DFT results

At the PBEsol level, antifluorite Be2C ((001)-plane biaxial strain: +0.8%) shows a cell volume per atom of 7 Å³ per atom. Experimentally, unstrained Be2C (Fm-3m) has a volume of 6.77 Å³/atom (diffraction).